DFT-PBEsol gives tetragonal VMo9As8 in P4/m an atomic volume of 16.4 Å³ per atom.
DFT-r2SCAN predicts that rhombohedral Nd3YSe6 in R3 has an atomic volume of 31.1 Å³ per atom.
DFT-HSE06 predicts that monoclinic SrLaCdNbO6 in P21 has an atomic volume of 13.9 Å³ per atom.
DFT-r2SCAN gives monoclinic potassium dititanate in C2/m an atomic volume of 15.6 Å³ per atom.
DFT-r2SCAN gives RbSrBO3 in P213 an atomic volume of 19.1 Å³ per atom.
r2SCAN+U gives Ac2FeAlO6 in Fm-3m an atomic volume of 12.1 Å³ per atom.
r2SCAN+U gives orthorhombic CaMnGaO4 in Pmc21 an atomic volume of 10.6 Å³ per atom.
r2SCAN+rVV10 predicts that tetragonal KAu2Sb2 in P4/nmm has an atomic volume of 25.6 Å³ per atom.
DFT-r2SCAN predicts that trigonal NbPd17Au7Zn11Al12 in P3m1 has an atomic volume of 14.7 Å³ per atom.
DFT-r2SCAN gives orthorhombic W3Au2Si6 in Immm an atomic volume of 14.8 Å³ per atom.
DFT-r2SCAN gives hcp rhenium an atomic volume of 14.7 Å³ per atom. In the lab, it shows a volume of 14.71 Å³/atom (diffraction).
DFT-r2SCAN gives monoclinic Li2Hf6Os5Cu2Sb6 in C2 an atomic volume of 18.3 Å³ per atom.